Calculated properties

Formula & Symmetry & Case & Functional & Remark & Energy of formation [eV/atom] & experimental value \\
\hline
KNaPd$_4$O$_6$ & R3m & - & SCAN & doubtful: it includes the strain energy of another functional's geometry & -0.98 & - \\
HfSeTe & P3m1 & - & PET-OMat-S (machine-learned potential) & doubtful: it includes the strain energy of another functional's geometry & -1.08 & - \\
CrMo2B12 & Immm & - & DFT-PBEsol & - & -0.24 & - \\
Pb$_2$CdHg$_3$Se$_2$Te$_4$ & Cm & - & DFT-PBEsol & - & -0.23 & - \\
Fe$_2$PtNi & Pmmm & - & PET-OMat-S (machine-learned potential) & - & -0.15 & - \\
palladium diselenide & Pa$\bar{3}$ & - & DFT-PBE & - & -0.25 & - \\
AuCu3-type LaBi$_3$ & - & - & DFT (LDA) & - & -0.62 & - \\
BiS2 & C2/m & - & DFT-PBE & - & -0.28 & - \\
Sn$_3$PbS$_4$ & Pm$\bar{3}$m & - & DFT-r2SCAN & - & -0.45 & - \\
gamma-aluminum trihydride & - & - & revPBE+D3(BJ) & - & 0.03 & formation enthalpy -7.1 kJ/mol, or -0.0184 eV/atom (powder, DSC) \\
Sn2GeSiO8 & Cmm2 & - & DFT-PBEsol & - & -1.97 & - \\
α-tin(II) oxide & P4/nmm & sheet, 1 ML & SevenNet-0 (machine-learned potential) & doubtful: it includes the strain energy of another functional's geometry & -1.30 & - \\
NiAs-type titanium monosulphide & - & - & PET-OMAD-S (machine-learned potential) & - & -1.60 & formation enthalpy -282.1 kJ/mol (298.15 K) \\
ScInSi$_2$O$_7$ & C2 & - & PW91 & - & -2.84 & - \\
Cu$_3$Sn & Pmmn & - & DFT (LDA) & doubtful: it includes the strain energy of another functional's geometry & 0.02 & formation enthalpy -32.8 kJ/mol (orthorhombic Cu3Ti type) \\
LaIrGe3 & I4mm & - & DFT-r2SCAN & - & -0.77 & - \\
Cu3TaTe3Se & R3m & - & DFT-PBEsol & - & -0.28 & - \\
CoCu & P$\bar{6}$m2 & - & DFT-PBEsol & - & 0.16 & - \\
AlInN$_2$ & Cm & - & revPBE+D3(BJ) & doubtful: it includes the strain energy of another functional's geometry & -0.68 & - \\
Sn2Ge2HfSi3O16 & Pmm2 & - & DFT-PBE & doubtful: it includes the strain energy of another functional's geometry & -1.99 & - \\
AlIn5PAs5 & Pm & - & PET-MAD-S 1.6 (machine-learned potential) & - & -0.41 & - \\
α-stannous sulfide & - & - & PET-OMat-S (machine-learned potential) & - & -0.46 & formation enthalpy -101.8 kJ/mol (298 K) \\
2H-indium monoarsenide & - & - & DFT-PBE & - & -0.24 & InAs (F-43m): formation enthalpy -58.6 kJ/mol (298 K) \\
PbCd2Sn2S5 & I4/mmm & - & r2SCAN+rVV10 & - & -0.64 & - \\
Y3HoN4 & Pm-3m & - & DFT-PBEsol & - & -1.81 & - \\
Sr4Te3Se & Pm-3m & - & PET-OMAD-S (machine-learned potential) & - & -1.80 & - \\
WMoSe4 & Pmma & - & rev-vdW-DF2 & - & -0.59 & - \\
Sn3Si2Ge3 & Cm & - & DFT-PBE & - & 0.15 & - \\
TiNb$_3$Ru$_6$Al$_2$ & P$\bar{3}$m1 & - & DFT-PBEsol & - & -0.59 & - \\
PbCdTe$_2$ & R$\bar{3}$m & - & DFT-PBEsol & - & -0.31 & - \\
indium(II) telluride & R3m & sheet, 1 ML & DFT (LDA) & - & -0.28 & - \\
Co4Pt2TiNiAl8 & Imm2 & - & WC & doubtful: it includes the strain energy of another functional's geometry & -0.62 & - \\